crystal, space group, system, theory, remark, result, experiment
Sr2BiSbV2O10, P1, -, r2SCAN, doubtful, effective mass of electrons 2.48 mₑ, -
AlPt3, No. 221, "Ti_{Pt} defect, 16.7% Ti doping", MS-PBEl, -, DOS within ~0.4 eV of E_F 0.685 states/eV per atom, -
HgZn3Cu2B2Se8, No. 5, -, M05, -, calculated bandgap energy 2.7 eV, -
SnNi5, No. 155, "neutral Sn_{Ni} defect (next to 10 Ni and 2 Sn), supercell of 24 atoms", HSE12, "doubtful: the cells may be in different spin or electronic states, so their differences needn't come from the stated change", DOS within ~0.4 eV of E_F 0.225 states/eV per atom; near-E_F spin polarization -2.71 %; total magnetic moment per cell 12.16 μ_B; largest local magnetic moment (spin contribution) 0.912 μ_B, -
Ir5Fe, No. 65, "neutral Va_{Ir} defect (site 2 of 3), supercell of 48 atoms, under iridium-rich conditions", MACE-MPA-0 (machine-learned potential), -, ΔE_f 2.0 eV, -
LuYO3, No. 148, "(0001) slab, film 19.8 angstroms in thickness", r2SCAN, -, CBM depth below vacuum 0.8 eV, -
W2SeTe3, No. 10, "2D sheet, 1 layer thick", rev-vdW-DF2, doubtful, E_vac − E_VBM 5.0 eV, -
CoCrV2, No. 123, "Fe_{Co} defect, 1 out of 8", SevenNet-l3i5 (machine-learned potential), -, energy of substitution -0.2 eV, -
Ir3Rh, C2/m, "neutral Ir vacancy (site 3 of 3), 32-atom cell", HSE06, -, DOS within ~0.4 eV of E_F 0.793 states/eV per atom, -
NbW4, C2/m, -, HSE03, -, DOS within ~0.2 eV of E_F 0.335 states/eV per atom, -
NiCo2W, No. 139, -, PET-OMat-S (machine-learned potential), -, Voigt–Reuss–Hill shear modulus 113.8 GPa; modulus of elasticity (Hill average) 296.6 GPa; C11 353.4 GPa; C12 202.3 GPa; C13 205.1 GPa; C33 330.1 GPa, -
hexagonal RuScSi, -, "(10-10) slab, film 5.9 angstroms in thickness", r2SCAN, -, work function φ 3.9 eV, -
Ta2NiO6, No. 136, -, RS-DDH, -, calculated largest energy gap near the Fermi level 4.120 eV; calculated E_LUMO − E_HOMO 4.120 eV; largest local magnetic moment (spin contribution) 1.732 μ_B, "ordered moment 1.6 μB (for Ni, 1.5 K, neutron powder diffraction)"
InAg3La3, No. 2, "neutral La_{i} defect, relative to the pure elements, supercell of 28 atoms", HSE06, doubtful: it includes the strain energy of another functional's geometry, ΔE_f 0.9 eV, -
Zn2Hg2Se3Te, No. 160, "Sb_{Te} defect, 1 out of 4", r2SCAN, "doubtful: the moment doesn't fit the electron count, so bands are partly filled on this k-mesh", total magnetic moment per cell 0.630 μ_B; largest local magnetic moment (spin contribution) 0.142 μ_B, -
GaY4Mg3, No. 123, "In_{Mg} defect (next to 6 Mg and 8 Y), 1 out of 12", optB88-vdW, doubtful: it includes the strain energy of another functional's geometry, energy of substitution -1.1 eV, -
NiPt4La, No. 162, "Ir_{Pt} defect (6-fold site), 1 out of 24", r2SCAN, -, lattice constant a 5.386 Å; lattice parameter c 8.451 Å; mean dopant–neighbour distance over the 6 closest atoms 2.689 Å; relative change in volume per atom -0.190 %, -
WYN2, No. 62, -, r2SCAN, -, mean atomic volume 12 Å^3/atom, -
Pb4Se3Te, No. 123, "(110) slab, film 9.3 angstroms in thickness", r2SCAN, -, E_surf 0.3 J/m^2, -
Pb4S3Se, P2/m, "neutral Se-on-S antisite (site 1 of 3), 32-atom cell", r2SCAN+rVV10, -, calculated largest energy gap near the Fermi level 0.478 eV; calculated E_LUMO − E_HOMO 0.478 eV, -
In2Ge2O7, Fd-3m, "Co substituting for In, 1 in 8", HSE06, -, energy of substitution 2.0 eV, -
A15 Nb3Te, -, "Al_{Nb} defect, 1 out of 24", HSE06, -, DOS within ~0.4 eV of E_F 0.414 states/eV per atom, -
Co5Ir4, No. 139, "(100) slab, film 7.7 angstroms in thickness", optPBE-vdW, -, net magnetic moment μ 1.0 μB/atom, -
SnAg2GeBr6, No. 146, "S_{Br} defect (site 1 of 2), 1 out of 18", SG4, -, energy of substitution 1.1 eV, -
Sc8P3S4, No. 12, "neutral Va_{S} defect (site 2 of 3), supercell of 30 atoms", PBEsol, -, DOS within ~0.4 eV of E_F 0.460 states/eV per atom, -
W2TaS3Se3, No. 8, "2D sheet, 2-layer slab", r2SCAN, -, calculated bandgap energy 0.0 eV, -
Al3CuRu2, No. 65, "(010) slab, film 6.2 angstroms in thickness", HSE06, doubtful, work function φ 4.7 eV, -
GaIn3PSb3, No. 8, "(010) slab, film 11.1 angstroms in thickness", PBEsol, -, E_vac − E_VBM 4.7 eV, -
ZrTi3PdAu, I4/mmm, -, HSE06, doubtful: it relaxed to a cell whose proportions differ from the given one's by over 8%, mean atomic volume 17 Å^3/atom, -
In5S8, No. 119, "neutral Va_{S} defect (3-fold site), supercell of 26 atoms, under sulfur-rich conditions", r2SCAN, -, ΔE_f -1.1 eV, -
In3Pd2Sc3, No. 189, "Zn_{In} defect, 1 out of 9", r2SCAN+rVV10, doubtful: it includes the strain energy of another functional's geometry, energy of substitution 0.6 eV, -
Zn2RuTi3, -, "thin film exposing the (101) face, ~9 Å thick ({310} of the parent cubic lattice), outermost Ti replaced by Nb", WC, -, work function φ 3.6 eV, -